Calculated properties

TM predicts that Sc3Pd2Zn3 [P-62m] (remark: doubtful: it includes the strain energy of another functional's geometry) has a formation energy of -0.50 eV atom⁻¹.
r²SCAN gives SrPtAuIn [R3m] an in-plane ρλ product of 10.79 10⁻¹⁶ Ω m² and a bulk resistivity × MFP, c direction of 30.25 10⁻¹⁶ Ω m².
HISS+SOC gives RbSnH [P21/m] (on the lattice of KSnH) a calculated lowest direct bandgap of 1.216 eV.
mBEEF predicts that orthorhombic FeS2 (at p = 2 GPa) has an average volume per atom of 13.3 Å3/atom. In the lab, FeS2 (Pnnm) at ambient pressure shows a volume of 13.61 Å³/atom (diffraction).
r²SCAN gives HfCoCuSi2 [I-4m2] (keeping the HfRhCuSi2 lattice) a mean nearest-neighbour (NN) spacing of 2.449 angstrom and a mean distance between the cobalt site and the 8 closest atoms of 2.492 angstrom.
PBEsol+D3 gives Al2SnTe [I-42d] a reciprocal of the direction-averaged inverse hole effective mass of 0.189 m0.
r2SCAN+D3(BJ)-ATM predicts that KLaO2 [P63/mmc] has a calculated E_g of 4.24 eV.
SevenNet-0 (machine-learned potential) predicts that Ba2IrAuN [P4/mmm] has an average volume per atom of 27.6 Å3/atom.